Computed values

trigonal V<sub>2</sub>CrS<sub>4</sub>Se<sub>2</sub> (space group P3m1, trigonal), +0.75% biaxial strain parallel to (0001) | rev-vdW-DF2 | net magnetization: 0.2 μB/atom
orthorhombic ZrZnInAl (space group Pmmm, orthorhombic) | PET-OMat-S (machine-learned potential) | lowest optical-branch frequency at the BZ center (negative for an imaginary mode): 113.4 cm⁻¹
Ag6ZnGa (space group P4/mmm) | hybrid DFT (HSE06) | computed bandgap: 0.0 eV
orthorhombic B<sub>4</sub>BiAsSb<sub>2</sub> (space group Amm2, orthorhombic), -0.8% biaxial strain parallel to (001) | WC | computed E<sub>g</sub>^dir: 0.465 eV
monoclinic ordered Mg<sub>0.25</sub>Zn<sub>0.75</sub>O (space group Pm, monoclinic), uniaxial strain ∥ [001]: -0.75% | rigid-ion Morse (force field) | strain energy: 0.205 meV/atom | stress along the uniaxial loading direction (positive for tension): -0.746 GPa
tetragonal ZrPt<sub>6</sub>Ag (space group P4/mmm, tetragonal) | DFT (PBEsol) | B<sub>0</sub>: 243 GPa
NpFe2 (space group Fd-3m) | r2SCAN-L (remark: doubtful) | cell volume per atom: 14 Å^3/atom [expt.: volume = 15.19 Å³/atom (diffraction)]
HfZrTiSnS8 (space group P2/m) | optB88-vdW | near-Fermi-level density of states (DOS, window half-width ≈ 0.4 eV): 0.128 states/eV per atom